Computed values

Task: estimate the DFT-PBEsol result for Zn2SSe (P-4m2) (+3% biaxial strain in the (001) plane, other dimensions held).
Answer: calculated E$_g$^dir 1.317 eV

Task: estimate the MACE-MPA-0 (machine-learned potential) result for Cs$_2$AgScCl$_6$ (Fm$\bar{3}$m).
Answer: frequency of the lowest Γ-point optical mode (negative values denote imaginary frequencies) 41.13 cm-1

Q: What does DFT-PBE give for VIrSn (P21/c)?
A: The net magnetization is 0.00 μ_B/atom.

Q: What does DFT-PBE give for TiIrO$_4$ (P2$_1$/c) (-1.5% [001] uniaxial strain, lateral dimensions fixed)?
A: The N(E) within ~0.4 eV of E$_F$ is 0.381 states/eV per atom, the E$_{strain}$ is 2.611 meV atom⁻¹ and the σ (uniaxial, tension positive) is -5.459 GPa.

Task: estimate the DFT (LDA) result for Cs$_2$SnPbCl$_3$Br$_3$ (Pm) (under 4.5 GPa) (remark: doubtful: it relaxed to a cell whose proportions differ from the given one's by over 8%).
Answer: cell volume per atom 28.6 Å3/atom

Task: estimate the DFT-r2SCAN result for Pb$_3$MgO$_4$ (P4/mmm) (remark: doubtful: the cell is unstable against strain in DFT).
Answer: C$_{11}$ 156.1 GPa, C$_{12}$ 56.26 GPa, C$_{13}$ 19.69 GPa, C$_{33}$ 17.63 GPa and C$_{44}$ -8.50 GPa

Task: estimate the DFT-PBEsol result for PdNi$_3$Ge$_2$Si$_2$ (Pm) (-0.5% (001) biaxial strain).
Answer: N(E) within ~0.2 eV of E$_F$ 0.282 states/eV per atom, E$_{strain}$ 0.630 meV atom⁻¹ and mean in-plane normal stress in the tension-positive convention -1.371 GPa

Q: What does DFT-PBE give for zinc-blende ZnTe (+0.5% (001) biaxial strain) (remark: without LO-TO splitting)?
A: The highest-frequency Γ mode without LO–TO splitting is 166 cm-1.
In experiments on unstrained ZnTe (zinc blende, F-43m), the highest zone-centre phonon is 177 cm⁻¹ (single crystal, 300 K, off-resonance Raman).